{"formula": "Co3Si7", "sg": "Im-3m", "case": "indium substitutional on silicon (4-fold site), on 1 of 28 sublattice sites", "xc": "r²SCAN+rVV10", "theoretical gap between filled and empty levels [eV]": 0.000}
{"formula": "NiPdPtMo(110) surface", "sg": "P4mm", "case": "5.7 Å slab", "xc": "DFT-HSE06", "density of states within about 0.2 eV of the Fermi level [states/eV per atom]": 0.550}
{"formula": "KRbSb2S4(100) surface", "sg": "C2", "case": "15.2 Å slab", "xc": "r²SCAN+D3(BJ)", "surface energy [J/m²]": 0.34}
{"formula": "SrAg2Al2", "sg": "Cmme", "case": "Ge substituting for Al (4-fold site), 1 in 12", "xc": "DFT-r2SCAN", "substitution energy [eV]": 0.07}
{"formula": "chalcopyrite silver aluminum disulfide", "case": "neutral aluminum vacancy, 40-atom supercell", "xc": "N12-SX", "remark": "doubtful", "theoretical widest gap near the Fermi level [eV]": 2.572, "net spin moment of the cell [μB]": 3, "largest spin moment on one atom [μB]": 0.287, "expt.": "undoped AgAlS2 (chalcopyrite, I-42d): band gap = 3.13 eV"}
{"formula": "Ni4PtSc5", "sg": "P4/mmm", "case": "neutral scandium vacancy (site 3 of 3), 40 atoms per supercell, pure elements as reference", "xc": "SCAN+rVV10", "remark": "doubtful: it includes the strain energy of another functional's geometry", "formation energy [eV]": 3.38}
{"formula": "CoAl3", "sg": "Cmcm", "case": "neutral Co vacancy, 24-atom cell, Al-rich", "xc": "WC", "remark": "doubtful: it includes the strain energy of another functional's geometry", "formation energy [eV]": 0.48}
{"formula": "MgCd4Zn3O8", "sg": "P3m1", "case": "neutral Cd interstitial, 48-atom cell, from the pure elements", "xc": "DFT-r2SCAN", "formation energy [eV]": 2.31}
{"formula": "lanthanum arsenate", "sg": "I41/a", "case": "germanium substitutional on arsenic, on 1 of 4 sublattice sites", "xc": "BLYP", "theoretical widest gap near the Fermi level [eV]": 4.100, "theoretical gap between filled and empty levels [eV]": 0.000}
{"formula": "VSe2", "sg": "Cmce", "case": "sheet, 1 layer", "xc": "v2-sregTM", "ionization energy [eV]": 5.81}
{"formula": "GaAlMgGeN4", "sg": "Ima2", "xc": "mBJ", "onset of strong absorption (10 per μm) [eV]": 4.650, "reflectance at 589 nm [%]": 13.34, "refractive index at 589 nm": 2.151, "extinction coefficient at 589 nm": 0.022, "refractive index at 193 nm": 2.632, "extinction coefficient at 193 nm": 0.507}
{"formula": "AuK2Cs3As2", "sg": "R-3m", "xc": "DFT-HSE06", "remark": "doubtful: it includes the strain energy of another functional's geometry", "formation energy [eV per atom]": -0.45}
{"formula": "Ga3Pd2Ca3Ge(10-10) surface", "sg": "P-62m", "case": "18.8 Å slab", "xc": "DFT-r2SCAN", "surface energy [J/m²]": 0.97}
{"formula": "NaAgN2O4", "sg": "Fdd2", "xc": "CHGNet 0.3.0 (machine-learned potential)", "remark": "doubtful: it relaxed to a cell whose proportions differ from the given one's by over 8%", "volume [Å³ per atom]": 15.1, "expt.": "volume = 14.39 Å³/atom (diffraction)"}
{"formula": "Zn2Mg2Se3Te", "sg": "Cm", "case": "sulfur substitutional on selenium (next to 1 Mg and 3 Zn), on 1 of 12 sublattice sites", "xc": "HSEsol", "theoretical widest gap near the Fermi level [eV]": 2.279, "theoretical gap between filled and empty levels [eV]": 2.279}
{"formula": "In2Te(100) surface", "sg": "Cmcm", "case": "8.7 Å slab", "xc": "DFT-HSE06", "density of states within about 0.2 eV of the Fermi level [states/eV per atom]": 0.284}
{"formula": "SnCd5ZnO8", "sg": "Immm", "xc": "DFT-PBEsol", "remark": "doubtful: the cell and its end members may not have kept one structure", "energy of mixing from Cd6SnO8 and Zn6SnO8 in the Fm-3m structure [meV/atom]": 19.41}
{"formula": "In4Pd5Zr", "sg": "P4/mmm", "xc": "DFT-PBEsol", "density of states within about 0.2 eV of the Fermi level [states/eV per atom]": 0.415}
{"formula": "Cr3MnGa2", "sg": "P4mm", "xc": "DFT-r2SCAN", "lattice constant a [Å]": 2.913, "lattice constant c [Å]": 8.506}
{"formula": "FeCo2Ni2", "sg": "R3m", "case": "(11-20) surface, 7.4 Å film", "xc": "DFT-PBEsol", "work function [eV]": 4.43}
{"formula": "Al2Au6PdNi7", "sg": "C2", "xc": "EAM (force field)", "volume [Å³ per atom]": 14.3}
{"formula": "VNb3O10", "sg": "P1", "xc": "DFT-HSE06", "theoretical band gap [eV]": 3.35}
{"formula": "Mo3TeSSe4", "sg": "Cm", "xc": "rev-vdW-DF2", "hole mass (harmonic mean over directions) [m_e]": 1.081, "energy of mixing from Mo3S2Se4 and Mo3Te2Se4 in the Cm structure [meV/atom]": 0.208}
{"formula": "Al5GaCo6", "sg": "Cmmm", "case": "neutral cobalt vacancy (next to 6 Al and 2 Ga), 36 atoms per supercell, pure elements as reference", "xc": "SevenNet-0 (machine-learned potential)", "formation energy [eV]": 0.79}
{"formula": "Fe3Pt2Ni7", "sg": "P-4m2", "xc": "EAM (force field)", "shear modulus (Hill average) [GPa]": 61.13, "Young's modulus (Hill average) [GPa]": 164.7, "elastic constant C11 [GPa]": 218.5, "elastic constant C12 [GPa]": 158.9, "elastic constant C13 [GPa]": 161.4, "elastic constant C33 [GPa]": 211.3}
{"formula": "Al3Cu2RhHf3", "sg": "P31m", "case": "ruthenium substitutional on rhodium, on 1 of 6 sublattice sites", "xc": "DFT-r2SCAN", "density of states within about 0.4 eV of the Fermi level [states/eV per atom]": 0.588}
{"formula": "In2Pd(010) surface", "sg": "Fddd", "case": "4.9 Å slab", "xc": "DFT-r2SCAN", "mean distance to the nearest neighbour [Å]": 2.698, "distance between the film's outermost nuclei [Å]": 4.162, "shortest distance between two atoms [Å]": 2.624}
{"formula": "Y5SiSe4(100) surface", "sg": "I4/m", "case": "4.5 Å slab", "xc": "DFT-HSE06", "density of states within about 0.2 eV of the Fermi level [states/eV per atom]": 0.356}
{"formula": "Ruddlesden-Popper Ni2K3F7", "case": "cesium substitutional on potassium (9-fold site), on 1 of 6 sublattice sites", "xc": "DD-r²SCANH", "remark": "not the ground state", "theoretical widest gap near the Fermi level [eV]": 9.597, "theoretical gap between filled and empty levels [eV]": 9.597, "net spin moment of the cell [μB]": 8, "largest spin moment on one atom [μB]": 1.862}
{"formula": "GaV4C2", "sg": "Cmcm", "case": "cadmium substitutional on gallium, on 1 of 6 sublattice sites", "xc": "DFT-PBEsol", "substitution energy [eV]": 1.84}
{"formula": "Ni7TaAs2(100) surface", "sg": "I4/mmm", "case": "3.7 Å slab", "xc": "DFT-r2SCAN", "work function [eV]": 4.60}
{"formula": "Al5GaN6", "sg": "Amm2", "case": "neutral aluminum vacancy (site 3 of 5), 48-atom supercell", "xc": "DFT (LDA)", "remark": "doubtful: the moment doesn't fit the electron count, so bands are partly filled on this k-mesh", "net spin moment of the cell [μB]": 2.383, "largest spin moment on one atom [μB]": 0.393}